First-principles data

Calculations on the (112̄0) facet of Bi₂GeSe₄ (space group R3m) with r2SCAN+D4 yield a surface energy of 0.5 J/m2.

With r²SCAN, we obtain for the (011) facet of molybdenum nickel boride (space group Immm) (no spin) a surface energy of 3.5 J/m2.

Calculations on MoO₆Sc₂ (space group P321) with r2SCAN+rVV10 yield a volume of 12 Å³/atom.

With GW (G0W0@r2SCAN), we obtain for MgZn3Te4 (space group I-42m) (start: r²SCAN) a calculated band gap of 2.8 eV. When MgZn3Te4 (alloy, F-43m) is measured, the band gap is 2.4 eV (UV-vis-NIR transmittance).